Calculated properties

PBEsol run on Pt2ThSi2 (P4/nmm), -1% biaxial strain parallel to (001) finished: volume per atom = 17.4 Å3/atom
PBEsol run on Ni4HfSc (F-43m) finished: volume per atom = 13.2 Å3/atom
LDA run on CdMgSSe (P3m1), +0.5% uniaxial strain along [1-100] finished: hole effective mass (harmonic mean over directions) = 0.391 m0, E(ε) − E(0) = 0.086 meV/atom, uniaxial normal stress (compression negative) = 0.226 GPa
LDA+U run on cubic calcium fluoride finished: arithmetic mean of the Voigt and Reuss shear moduli = 47.11 GPa, modulus of elasticity (Hill average) = 122.5 GPa, elastic stiffness constant C11 = 185.0 GPa, elastic stiffness constant C12 = 60.46 GPa, elastic stiffness constant C44 = 39.04 GPa; vs measured: shear modulus 42.7 GPa (polycrystal, 298 K, Hill average computed from single-crystal elastic constants), Young's modulus 110 GPa, C11 164 GPa, C12 46 GPa (293 K), C44 33.7 GPa (single crystal, 298 K, adiabatic)